Na6GeS (No. 187) was studied in LDA, where its density of states within about 0.2 eV of the Fermi level equals 0.280 states/eV per atom. Within LDA, MoTaS3Se (No. 156) is found to have a density of states within about 0.2 eV of the Fermi level of 0.434 states/eV per atom. SnPbLi2 (No. 123) (+3% [110] uniaxial strain) was studied in PBE (remark: doubtful: the k-mesh, or the interpolation on it, may be too coarse), where its density of states within about 0.2 eV of the Fermi level equals 0.389 states/eV per atom and its mean Fermi velocity equals 9.992 10⁵ m/s. Mn2LaSi2 (No. 139) (-1.5% (001) biaxial strain) was studied in revPBE, where its density of states within about 0.2 eV of the Fermi level equals 0.594 states/eV per atom, its spin polarisation near the Fermi level equals 0.88 % and its largest spin moment on one atom equals 1.843 μB. Experiment gives unstrained Mn2LaSi2 (I4/mmm) an ordered moment of 2.74 μB (for Mn, 4.2 K, neutron powder diffraction). Within PBE, cubic VCaO3 is found to have a density of states within about 0.2 eV of the Fermi level of 0.304 states/eV per atom. Within LAK, Ti2InN (P63/mmc) is found to have a density of states within about 0.2 eV of the Fermi level of 0.519 states/eV per atom. Pt3NiGe2Si2 (Pm) was studied in revTPSS, where its density of states within about 0.2 eV of the Fermi level equals 0.269 states/eV per atom. Within LDA, Pd2GeSi (No. 31) is found to have a density of states within about 0.2 eV of the Fermi level of 0.287 states/eV per atom. C15 Mo2Zr (No. 227) (+1.6% biaxial strain parallel to (001), zero out-of-plane strain) was studied in r2SCAN, where its density of states within about 0.2 eV of the Fermi level equals 0.531 states/eV per atom, its energy relative to the unstrained cell equals 12.31 meV/atom and its mean in-plane stress, positive in tension equals 6.406 GPa. Within WC, PdZrSi2 (No. 31) is found to have a density of states within about 0.2 eV of the Fermi level of 0.268 states/eV per atom. Within LDA, zinc-blende manganese(II) selenide (No. 216) (remark: not the ground state) is found to have a density of states within about 0.2 eV of the Fermi level of 0.822 states/eV per atom, a mean Fermi velocity of 3.475 10⁵ m/s, a spin polarisation near the Fermi level of -21.42 % and a largest spin moment on one atom of 3.782 μB. VCa2GeO6 (No. 123) was studied in PBEsol, where its density of states within about 0.2 eV of the Fermi level equals 0.190 states/eV per atom, its spin polarisation near the Fermi level equals 82.65 % and its largest spin moment on one atom equals 0.747 μB. Within PBEsol, W (wolfram) (No. 229) (-1% (001) biaxial strain) is found to have a density of states within about 0.2 eV of the Fermi level of 0.458 states/eV per atom, a mean Fermi velocity of 8.247 10⁵ m/s and a mean in-plane stress, positive in tension of -5.700 GPa. Pt2Ge (No. 194) (under 1.5 GPa) was studied in PBEsol, where its density of states within about 0.2 eV of the Fermi level equals 0.539 states/eV per atom. Pb2Mg2Ba (No. 129) (+1.5% biaxial strain parallel to (001), zero out-of-plane strain) was studied in AM05 (remark: doubtful), where its density of states within about 0.2 eV of the Fermi level equals 0.277 states/eV per atom. WNbSe3Te (No. 156) (+2% [1-100] uniaxial strain) was studied in rev-vdW-DF2, where its density of states within about 0.2 eV of the Fermi level equals 0.540 states/eV per atom, its energy relative to the unstrained cell equals 3.601 meV/atom and its uniaxial stress, positive in tension equals 2.702 GPa. Within AM05, NiCoRuSi6 (No. 156) (+3% (0001) biaxial strain) is found to have a density of states within about 0.2 eV of the Fermi level of 0.385 states/eV per atom. Within r2SCAN, delta-SnAu (+1% (10-10) biaxial strain) is found to have a density of states within about 0.2 eV of the Fermi level of 0.311 states/eV per atom, a mean Fermi velocity of 11.82 10⁵ m/s and a mean in-plane stress, positive in tension of 0.650 GPa. PtNi3Ge2Si2 (Pm) (at 3 GPa) was studied in PBE, where its density of states within about 0.2 eV of the Fermi level equals 0.323 states/eV per atom. Within vdW-DF-cx, AlHf (No. 187) is found to have a density of states within about 0.2 eV of the Fermi level of 1.089 states/eV per atom and a mean Fermi velocity of 3.732 10⁵ m/s. Ti2Ni (No. 225) was studied in WC, where its density of states within about 0.2 eV of the Fermi level equals 1.738 states/eV per atom. NiFe (No. 187) was studied in PW91, where its density of states within about 0.2 eV of the Fermi level equals 0.838 states/eV per atom, its mean Fermi velocity equals 3.401 10⁵ m/s, its spin polarisation near the Fermi level equals -61.60 % and its largest spin moment on one atom equals 2.590 μB. Experimentally, Fe0.5Ni0.5 (alloy, Fm-3m) has an ordered moment of 2.6 μB (for Fe, neutron diffraction and magnetometry). Within PBE, body-centered tetragonal elemental tin (No. 139) (input symmetry Immm) is found to have a density of states within about 0.2 eV of the Fermi level of 0.563 states/eV per atom, a mean Fermi velocity of 14.59 10⁵ m/s and an energy relative to the β-tin structure of 20.61 meV/atom. Within PBE, Ni4As3Bi (No. 25) (-0.5% [100] uniaxial strain) is found to have a density of states within about 0.2 eV of the Fermi level of 0.627 states/eV per atom, an energy relative to the unstrained cell of 0.100 meV/atom and a uniaxial stress, positive in tension of -0.427 GPa.